Calculated properties

With HSE06, we obtain for NaHS [P21/m] a theoretical band gap of 4.5 eV.

With r2SCAN+rVV10, we obtain for RuCa2H6 [Fm-3m] a theoretical band gap of 2.8 eV.

With r2SCAN, we obtain for Pd6P [P4/mmm] a theoretical band gap of 0.0 eV.

Calculations on zinc-blende ZnS [F-43m] with DD-RSH-CAM with spin-orbit coupling yield a theoretical band gap of 4.1 eV. When ZnS (F-43m) is measured, the band gap is 3.54 eV (sphalerite, 298 K).

With HSE06, we obtain for Lu6Ge4O17 [P2/c] a theoretical band gap of 5.4 eV.

Calculations on YAsS [P21/m] (no spin) with r2SCAN yield a theoretical band gap of 0.0 eV.

Calculations on LaIrSn [Pnma] with r2SCAN yield a theoretical band gap of 0.0 eV.

Calculations on CsAlF4 [P-62m] with HSE06 yield a theoretical band gap of 9.3 eV.

Calculations on Rh3La2BaSi3 [Pmmn] with r2SCAN+rVV10 yield a theoretical band gap of 0.0 eV.

Calculations on defect chalcopyrite Al2CdS4 with HSE06 yield a theoretical band gap of 3.9 eV. Measurements on it find a band gap of 3.82 eV (single crystal, 295 K, transmittance and reflectance).

Calculations on InLuBaTe4 [Pnma] with r2SCAN+rVV10 yield a theoretical band gap of 0.8 eV.

Calculations on Cu2PbSiS4 [P3121] with HSE06 yield a theoretical band gap of 2.3 eV. Measurements on Cu2PbSiS4 (α, trigonal) find a band gap of 1.69 eV.

With r2SCAN, we obtain for Ba2ZnF6 [I4/mmm] a theoretical band gap of 5.7 eV.

Calculations on WOSe2 [P4/mbm] with HSE06 yield a theoretical band gap of 0.0 eV.

Calculations on SnNa2TeO6 [P6322] with r2SCAN+rVV10 yield a theoretical band gap of 3.4 eV.

Calculations on Al2Cd2S5 [P-4] with HSE06 yield a theoretical band gap of 3.4 eV.

With PBE, we obtain for CdI2-type ZrTe2 a theoretical band gap of 0.0 eV.

With r2SCAN, we obtain for BiPb2Te4 [R-3m] a theoretical band gap of 0.0 eV.

Calculations on ScGeO2N [C2/m] with HSE06 yield a theoretical band gap of 2.8 eV.

With r2SCAN, we obtain for MgGa2O4 [R3m] a theoretical band gap of 3.3 eV.

With r2SCAN, we obtain for PdK2O2 [Immm] a theoretical band gap of 1.8 eV.

Calculations on YTl2NaCl6 [I4/m] with HSE06 yield a theoretical band gap of 5.0 eV.

With r2SCAN, we obtain for BaRh4Ge3 [P4/mmm] a theoretical band gap of 0.0 eV.

Calculations on InK5O4 [Pmmn] with r2SCAN yield a theoretical band gap of 2.3 eV.

With HSE06, we obtain for Bi2ZnCa2 [Cmc21] a theoretical band gap of 0.4 eV.

Calculations on NdKTe2 [R-3m] with r2SCAN+rVV10 (remark: 4f levels left out) yield a theoretical band gap of 1.5 eV.

With HSE06, we obtain for LuNaTe2 [P-3m1] a theoretical band gap of 2.0 eV.

Calculations on PdP2O6 [Pmna] with HSE06 yield a theoretical band gap of 4.0 eV.

Calculations on MoUO6 [P-1] with HSE06 yield a theoretical band gap of 3.0 eV.

Calculations on HfRb2F6 [P-3m1] with HSE06 yield a theoretical band gap of 9.5 eV.

Calculations on Cu2IBr [P4/nmm] with HSE06 yield a theoretical band gap of 2.3 eV.

Calculations on Sr2MgB2O6 [C2/m] with r2SCAN yield a theoretical band gap of 5.6 eV. As measured, it has an optical gap of 7.21 eV (single crystal, UV cut-off edge in transmission).